Nb2Te in P4/nmm by rVV10 => density of states within about 0.2 eV of the Fermi level 0.814 states/eV per atom
palladium telluride Pd2Te3 in P-3m1, no. 164, neutral Pd vacancy (V_Pd) (7-fold site), 30-atom supercell, Te-rich conditions by PET-OMAD-S (machine-learned potential) => formation energy 0.28 eV
Ag-Au-In compound Ag3AuIn8 in Ibam, no. 72 by SevenNet-l3i5 (machine-learned potential) => volume 23.5 Å³/atom
zirconium molybdenum tungsten silicide Zr4MoW3Si4 in C2/m, no. 12 by PET-MAD-S 1.6 (machine-learned potential) => shear modulus (Hill average) 74.45 GPa, Young's modulus (Hill average) 195.8 GPa, highest zone-centre vibration of the computed cell 364.7 cm⁻¹, Poisson's ratio (Hill average) 0.315, longitudinal speed of sound in a polycrystal 5.507 km/s, transverse speed of sound in a polycrystal 2.863 km/s
Ta2Mn7FeCd2 in Pm by r2SCAN (remark: doubtful: it includes the strain energy of another functional's geometry) => energy of mixing from TaFe4Cd and TaMn4Cd in the F-43m structure -1.646 meV/atom
sodium thallium niobium oxide Na2TlNbO4 in I-42m, no. 121 by MACE-MPA-0 (machine-learned potential) (remark: doubtful: it relaxed to a cell whose proportions differ from the given one's by over 8%) => lowest optical phonon at the zone centre (negative if imaginary) 49.76 cm⁻¹
pyrite-type zinc peroxide, Se atom occupying an O lattice site (Se_O), substituted fraction x = 1/32 by HSE06 => calculated widest gap near the Fermi level 3.824 eV, calculated gap between filled and empty levels 3.824 eV [experiment: ZnO2 (Pa-3): band gap 4.6 eV (nanostructure, optical absorption)]
bismuth gallium oxide BiGaO3 in P2_1/c, no. 14, (001) surface, 11.3 Å thick film by vdW-DF-C09 => calculated band gap 3.05 eV
calcium copper gallium germanide CaCu2GaGe in Imm2, no. 44, (100) surface, 12.0 Å thick film by r2SCAN => mean distance to the nearest neighbour 2.511 Å, distance between the film's outermost nuclei 10.22 Å, shortest distance between two atoms 2.283 Å
In2AsSb in Pm, no. 6, Sn atom occupying a Sb lattice site (Sn_Sb) (site 3 of 3), substituted fraction x = 1/6 by SevenNet-0 (machine-learned potential) => substitution energy 0.41 eV
Co-Ni compound Co7Ni5 in Pmm2, no. 25 by HSE06 (remark: doubtful: the cells may be in different spin or electronic states, so their differences needn't come from the stated change) => density of states within about 0.4 eV of the Fermi level 0.340 states/eV per atom, spin polarisation near the Fermi level -31.83 %, largest spin moment on one atom 2.083 μB
zinc tin antimonide in I-42d, no. 122, Y atom occupying a Sn lattice site (Y_Sn), doped with 25% yttrium by BEEF-vdW => calculated gap between filled and empty levels 0.000 eV
Ti6MoCo5 in C2/m by r2SCAN (remark: doubtful: the cells may be in different spin or electronic states, so their differences needn't come from the stated change) => density of states within about 0.4 eV of the Fermi level 0.925 states/eV per atom
Ir-Cu-Zn compound Ir2CuZn5 in I4/mmm, no. 139, Ag atom occupying a Zn lattice site (Ag_Zn) (next to 2 Cu, 4 Ir and 6 Zn), substituted fraction x = 1/20 by r2SCAN => lattice constant a 5.356 Å, lattice constant c 7.473 Å, mean distance from the doped site to its 12 nearest neighbours 2.700 Å, change in volume per atom 0.816 %
Y-Pd-Cu compound Y2Pd2Cu3 in C2/m, no. 12 by rev-vdW-DF2 => density of states within about 0.2 eV of the Fermi level 0.497 states/eV per atom
Sc4IrNiCu2 in R-3m, neutral Sc-on-Cu antisite, 32-atom cell by r2SCAN => density of states within about 0.4 eV of the Fermi level 0.678 states/eV per atom
potassium mercury selenide KHgSe, (001) surface slab, thickness ≈ 7 Å, indices referred to the ordered cell, Rb substituted for the outermost K by HSE06@PBE => calculated band gap 1.53 eV
Mg7In2Ga in P3m1, neutral In vacancy (8-fold site), 40-atom cell, from the pure elements by SOGGA => formation energy 1.04 eV
Co-Pt compound CoPt in I4_1/amd, no. 141, (101) surface, 10.0 Å thick film by r2SCAN => magnetic moment 1.24 μB/atom
Cr2NiCN in Cmc2_1, no. 36 by SevenNet-0 (machine-learned potential) => elastic Debye temperature 413.9 K
calcium chromium nitride Ca3CrN3 in Cmcm, no. 63, (001) surface, 5.0 Å thick film by r²SCAN+rVV10 => largest spin moment on one atom 0.134 μB
Ca4GeTe3S2 in P1, no. 1 by TASK => hole mass (harmonic mean over directions) 0.710 m_e
SrCdAsI in R-3m, no. 166, nanosheet, 1 monolayer by r²SCAN+D4 => formation energy -1.27 eV/atom
SiS2 in P21/c, Bi substituting for Si, 1 in 12 by PBEsol+D3(BJ) (remark: doubtful: it includes the strain energy of another functional's geometry) => substitution energy 2.85 eV